compound & symmetry & case & functional & remark & result & observed \\
\hline
PdNi$_{2}$Si$_{4}$ & #166 & - & MACE-MPA-0 (machine-learned potential) & without LO-TO splitting & highest Γ-point phonon frequency 354 cm^-1 & - \\
MnFeCo$_{3}$Ni$_{2}$Pd & #2 & - & HSE & - & DOS near E$_{F}$ (about ±0.4 eV) 0.260 states/eV per atom; DOS spin polarization near E$_{F}$ -23.20 %; largest local spin magnetic moment μ$_{spin}$ 4.018 μB & - \\
Fe3Zn & Fm-3m & - & GGA-PBEsol & - & magnetic moment 1.70 μB/atom & - \\
ScNi$_{3}$Ga$_{2}$ & #194 & - & HSE & - & ΔE$_{f}$ -0.60 eV/atom & - \\
As$_{2}$S$_{3}$ (arsenic(III) sulfide) & #11 & - & r2SCAN+D4 & - & cell volume per atom 22.2 A^3/atom & As2S3 (P21/c): volume 23.38 Å³/atom (diffraction) \\
In$_{5}$GaSb$_{5}$As & #156 & under biaxial strain of +0.75% in the (0001) plane & PET-OMAD-S+D3(BJ) (machine-learned potential) & - & cell volume per atom 31.7 A^3/atom & - \\
Sr$_{3}$MgFe$_{2}$O$_{9}$ & #164 & under biaxial strain of -1.5% in the (0001) plane & SOGGA11 & - & magnetic moment 0.00 μB/atom & - \\
BaAl4 & I4/mmm & +1.5% biaxial strain in the (001) plane & r²SCAN & - & cell volume per atom 24.1 A^3/atom & - \\
SnGeGa$_{4}$Se$_{8}$ & #160 & fixed SnGeIn$_{4}$Se$_{8}$ cell & GGA-PBEsol & - & ⟨d$_{NN}$⟩ 2.680 Å; avg. 1NN shell distance (Ga site) 2.723 Å & - \\
ZrIr$_{6}$Al & #123 & ε_[001] = +2%, uniaxial & MGGAC & - & DOS near E$_{F}$ (about ±0.2 eV) 0.760 states/eV per atom & - \\
Sr2ZrTiN4 & P4mm & - & HSE & - & calculated energy band gap 2.04 eV & - \\
Co$_{3}$Cu$_{3}$Sn$_{2}$ & #47 & - & BLYP & - & DOS near E$_{F}$ (about ±0.2 eV) 0.920 states/eV per atom; DOS spin polarization near E$_{F}$ -43.36 %; largest local spin magnetic moment μ$_{spin}$ 0.704 μB & - \\
Ru$_{2}$P$_{2}$SeS & #4 & - & PET-OMAD-S (machine-learned potential) & - & energy relative to the P-1 ordering with 36% unlike pairs 4.301 meV/atom & - \\
Fe$_{2}$As$_{2}$O$_{7}$ & #14 & - & r²SCAN & - & magnetic moment 0.73 μB/atom & - \\
CsRbBa$_{2}$P$_{2}$ & #115 & - & r²SCAN & - & harmonic average of the effective mass of holes over crystal directions 1.095 m_e; Voigt–Reuss–Hill shear modulus 6.59 GPa; aggregate Young's modulus Y (VRH) 18.05 GPa; single-crystal elastic constant C11 32.40 GPa; single-crystal elastic constant C12 23.29 GPa & - \\
RbCoO6I & P312 & - & r²SCAN & - & cell length a 4.973 Å; c-axis lattice parameter 6.442 Å; mass density 4.421 g cm⁻³; ⟨d$_{NN}$⟩ 1.983 Å & - \\